Task: estimate the PET-OMAD-S (machine-learned potential) result for tin on the gallium site (site 6 of 6) in Ga3PAsSb [#6] (1 in 12).
Answer: ΔE_sub 0.76 eV

Task: estimate the HSE06 result for a neutral tungsten monovacancy (site 1 of 8) in W11Mo5 [#6] (32-atom cell).
Answer: density of states within about 0.4 eV of the Fermi energy 0.382 states/eV per atom

Q: What does PET-OMAD-S+D3(BJ) (machine-learned potential) give for the (11-20) surface of ZnAlAsS [#160] (7.8 Å film)?
A: The surface energy σ is 0.87 J m-2.

Q: What does PET-OMat-S (machine-learned potential) give for the (100) surface of NbSe4 [#124] (17.6 Å film)?
A: The surface energy σ is 0.09 J m-2.

Q: What does HSE06 give for the (010) surface of La6PSb5 [C2/m] (13.5 Å film) (remark: doubtful: it includes the strain energy of another functional's geometry)?
A: The surface energy σ is 0.96 J m-2.

Q: What does r²SCAN give for the neutral boron interstitial in Zr4PN2 [#63] (28-atom cell)?
A: The density of states within about 0.4 eV of the Fermi energy is 0.407 states/eV per atom.

Q: What does LDA give for bismuth on the vanadium site (next to 6 S) in MoVS3Se [#156] (1 in 6)?
A: The density of states within about 0.4 eV of the Fermi energy is 0.289 states/eV per atom, the spin polarization near the Fermi level is -11.52 %, the net spin magnetic moment per cell is 2.416 μB and the largest on-site spin moment is 0.867 μB.

Task: estimate the GGA-PBEsol result for a neutral C vacancy (next to 1 Hf, 3 Nb and 2 Ta) in HfTa2Nb2C5 [C2/m] (30-atom cell).
Answer: density of states within about 0.4 eV of the Fermi energy 0.333 states/eV per atom

Task: estimate the r²SCAN result for neutral lanthanum on the cobalt site in LaCoGa6 [#123] (32-atom cell).
Answer: density of states within about 0.4 eV of the Fermi energy 0.395 states/eV per atom

Task: estimate the GGA-PBEsol result for Pd2PtSn2 [#36].
Answer: θD from elastic constants 229.2 K

Task: estimate the GGA-PBEsol result for CuGaO2 [Cmcm].
Answer: average volume per atom 10.9 Å³/atom
Experimentally, CuGaO2 (R-3m) has a volume of 11.32 Å³/atom (diffraction).

Q: What does GGA-PBEsol give for phosphorus on the sulfur site (site 2 of 4) in KCeSiS4 [#4] (12.5% P)?
A: The lattice constant a is 6.336 Å, the lattice constant b is 6.470 Å, the c is 8.711 Å, the mean shortest interatomic distance from the doping site is 2.175 Å and the relative change in volume per atom is -2.275 %.

Q: What does r²SCAN give for the (11-20) surface of Sc4C2F [#166] (8.2 Å film)?
A: The surface energy σ is 1.77 J m-2.

Q: What does r²SCAN+rVV10 give for rhenium on the tellurium site (next to 3 As) in Ge2As2Te5 [#164] (1 in 20)?
A: The average of the 3 shortest interatomic distances from the doping site is 2.394 Å and the relative change in volume per atom is -2.395 %.

Task: estimate the r²SCAN+D3(BJ) result for a 2D form of Zr2PS2 [#166] (1 layer).
Answer: mean nearest-neighbour distance 2.579 Å, vertical distance between the top and bottom atoms 6.006 Å and lattice constant a 3.679 Å

Q: What does r²SCAN give for VSnPt2Se8 [#10]?
A: The density of states within about 0.4 eV of the Fermi energy is 0.340 states/eV per atom, the spin polarization near the Fermi level is 41.13 % and the largest on-site spin moment is 1.682 μB.

Task: estimate the r²SCAN result for the (100) surface of Sc5SbSe5 [#12] (11.5 Å film).
Answer: density of states within about 0.2 eV of the Fermi energy 0.505 states/eV per atom

Task: estimate the r²SCAN result for cadmium on the calcium site in CaHfN2 [#166] (1 in 16) (remark: doubtful: two programs disagree under PBEsol).
Answer: calculated widest band gap in the vicinity of the Fermi level 0.920 eV and calculated gap between the highest occupied and lowest unoccupied levels 0.920 eV

Q: What does HSE06 give for a neutral V-on-Mo antisite in V5Mo [P-3m1] (36-atom cell, V-rich) (remark: doubtful: it includes the strain energy of another functional's geometry)?
A: The formation energy is 0.02 eV.

Q: What does LDA give for cadmium on the sodium site in NaLiBa2H6 [#123] (1 in 4) (remark: doubtful: it includes the strain energy of another functional's geometry)?
A: The ΔE_sub is 1.17 eV.

Q: What does GGA-PBEsol give for lithium on the nickel site (site 2 of 2) in FeCoNiB3 [#8] (1 in 6)?
A: The ΔE_sub is 0.90 eV.

Task: estimate the PET-OMat-S (machine-learned potential) result for the (100) surface of AgCu6 [#71] (6.6 Å film).
Answer: surface energy σ 1.49 J m-2

Task: estimate the MACE-MPA-0 (machine-learned potential) result for WNi3 [P63/mmc].
Answer: bulk elastic modulus 216 GPa

Task: estimate the rVV10 result for a 2D form of SiTe [#166] (3 layers).
Answer: density of states within about 0.2 eV of the Fermi energy 0.127 states/eV per atom